Simulation summary

MgGe(BO3)2 [R-3] (compare: mixture) was studied in RPBE, where its GGA-RPBE atomic volume equals 9.33 Å³/atom and its RPBE enthalpy of formation ΔHf at 0 K equals -2.084 eV/atom.
Within RPBE, Ra3Sn2Te6 [R-3c] (compare: mixture) is found to have a GGA-RPBE atomic volume of 48.42 Å³/atom and a RPBE enthalpy of formation ΔHf at 0 K of -0.997 eV/atom.
Within RPBE, PtTe [P6_3/mmc] (compare: structure) is found to have a GGA-RPBE atomic volume of 22.76 Å³/atom and a RPBE enthalpy of formation ΔHf at 0 K of -0.167 eV/atom. As measured, it has a volume of 19.93 Å³/atom (diffraction).
Co2HfSi [Fm-3m] (compare: mixture) was studied in RPBE, where its GGA-RPBE atomic volume equals 13.52 Å³/atom, its RPBE enthalpy of formation ΔHf at 0 K equals -0.521 eV/atom and its largest atomic magnetic moment calculated with the RPBE functional equals 1.07 μB.
Within RPBE, Cu3Sb (tricopper antimonide) [P6_3/mmc] (compare: elements) is found to have a GGA-RPBE atomic volume of 15.60 Å³/atom and a RPBE enthalpy of formation ΔHf at 0 K of 0.066 eV/atom. Experimentally, Cu3Sb (phase not stated) has a formation enthalpy of -2.5 kcal/mol (298 K).
Within RPBE, La4CuSb4 [P-43m] (compare: mixture) is found to have a GGA-RPBE atomic volume of 32.73 Å³/atom and a RPBE enthalpy of formation ΔHf at 0 K of -1.113 eV/atom.
Cs3LaF6 [Ia-3] (compare: mixture) was studied in RPBE, where its GGA-RPBE atomic volume equals 30.70 Å³/atom and its RPBE enthalpy of formation ΔHf at 0 K equals -3.206 eV/atom.
Within RPBE, ZrNiSb [Pnma] (compare: mixture) is found to have a GGA-RPBE atomic volume of 18.47 Å³/atom and a RPBE enthalpy of formation ΔHf at 0 K of -0.611 eV/atom.
NaAuIn3Pb [Cmcm] (compare: mixture) was studied in RPBE, where its GGA-RPBE atomic volume equals 28.00 Å³/atom and its RPBE enthalpy of formation ΔHf at 0 K equals -0.178 eV/atom.
Pd2PtAl6 [P-3m1] (compare: elements) was studied in RPBE, where its GGA-RPBE atomic volume equals 17.84 Å³/atom and its RPBE enthalpy of formation ΔHf at 0 K equals -0.690 eV/atom.
Within RPBE, Hf4Pd7Zn4 [P-43m] (compare: mixture) is found to have a GGA-RPBE atomic volume of 17.57 Å³/atom and a RPBE enthalpy of formation ΔHf at 0 K of -0.563 eV/atom.
Within RPBE, TiMoAl2Si2 [F222] (compare: mixture) is found to have a GGA-RPBE atomic volume of 15.11 Å³/atom and a RPBE enthalpy of formation ΔHf at 0 K of -0.377 eV/atom.
BaPd [P6_3/mmc] (compare: structure) was studied in RPBE, where its GGA-RPBE atomic volume equals 41.12 Å³/atom and its RPBE enthalpy of formation ΔHf at 0 K equals -0.522 eV/atom.